Simulation summary

BeZn₂Te₃ (No. 156)
functional: LDA (VWN)
calculated energy gap: 1.5 eV

MgCu₂SiSe₄ (No. 31), [010] axis strained uniaxially by -1.2%
functional: r2SCAN meta-GGA
atomic volume: 22 Å3/atom
lab value: unstrained MgCu2SiSe4 (Pmn21): volume 21.98 Å³/atom (293 K, diffraction)

AgBa₂Br₅ (No. 15)
functional: PET-OMat-S (machine-learned potential)
remark: without LO-TO splitting
maximum zone-center phonon frequency (no LO-TO splitting): 125 cm-1

HfTi₄S₁₀ (No. 12)
functional: rVV10
atomic volume: 20 Å3/atom